Calculations on YScCu2 (space group Fm-3m) with vdW-DF3-opt2 (remark: without LO-TO splitting) yield a highest Γ-point phonon frequency of 200 cm-1. Calculations on hafnium ruthenium copper silicide (HfRuCuSi2) (space group I-4m2, tetragonal) (under biaxial strain of +2.25% in the (001) plane, other dimensions fixed) with DFT (r2SCAN) (remark: without LO-TO splitting) yield a highest Γ-point phonon frequency of 500 cm-1. Calculations on VSnS2Te2 (space group P3m1, trigonal) with r2SCAN+D3(BJ) (remark: without LO-TO splitting) yield a highest Γ-point phonon frequency of 351 cm-1. Calculations on In5AlP4As2 (space group P3m1, trigonal) (+0.8% isotropic strain within the (0001) plane) with hybrid DFT (HSE06) (remark: without LO-TO splitting) yield a highest Γ-point phonon frequency of 428 cm-1. With DFT (PBEsol), we obtain for CuNbO3 (space group R-3) (remark: without LO-TO splitting) a highest Γ-point phonon frequency of 667 cm-1. With PET-OMAD-S (machine-learned potential), we obtain for NbSi2 (space group Cmcm) (remark: without LO-TO splitting) a highest Γ-point phonon frequency of 445 cm-1. Calculations on In5As4Sb (space group I-4m2, tetragonal) with DFT (r2SCAN) (remark: without LO-TO splitting) yield a highest Γ-point phonon frequency of 221 cm-1. Calculations on GeSi3 (space group I-42d, tetragonal) with GFN1-xTB (tight binding) (remark: without LO-TO splitting) yield a highest Γ-point phonon frequency of 437 cm-1. Experiment gives Si0.75Ge0.25 (diamond-type random alloy, Fd-3m) a highest zone-centre phonon of 502 cm⁻¹ (film, 300 K, Raman scattering). With MACE-MPA-0 (machine-learned potential), we obtain for Co2MnNiB2 (space group Fmm2) (+0.75% shear strain between [001] and [100]) (remark: without LO-TO splitting) a highest Γ-point phonon frequency of 498 cm-1. With DFT (r2SCAN), we obtain for silver aluminum sulfide (AgAlS2) (space group P3m1, trigonal) (under biaxial strain of +1% in the (10-10) plane, other dimensions fixed) (remark: without LO-TO splitting) a highest Γ-point phonon frequency of 436 cm-1. Calculations on LaHSe2 (space group P21/m, monoclinic) with DFT (PBEsol) (remark: without LO-TO splitting) yield a highest Γ-point phonon frequency of 2275 cm-1. Calculations on Sc4As3Se (space group Cmmm, orthorhombic) with hybrid DFT (HSE06) (remark: without LO-TO splitting) yield a highest Γ-point phonon frequency of 280 cm-1. With HSEsol, we obtain for VWRhPt intermetallic (space group Pmmm, orthorhombic) (+1.5% shear, axes [100] and [001]) (remark: without LO-TO splitting) a highest Γ-point phonon frequency of 254 cm-1. Calculations on Ru2Al3 (space group I4/mmm) (-4.5% biaxial strain in the (110) plane) with DFT (PBEsol) (remark: without LO-TO splitting) yield a highest Γ-point phonon frequency of 469 cm-1. With DFT (PBEsol), we obtain for 10H-SiC (space group P3m1, trigonal) (-1% uniaxial deformation along [0001]) (remark: without LO-TO splitting) a highest Γ-point phonon frequency of 957 cm-1. In the lab, unstrained SiC (3-layer polytype, F-43m) shows a highest zone-centre phonon of 795 cm⁻¹ (Raman). Calculations on scandium zirconium carbide (ScZr3C) (space group Pm-3m, cubic) with DFT (PBEsol) (remark: without LO-TO splitting) yield a highest Γ-point phonon frequency of 524 cm-1.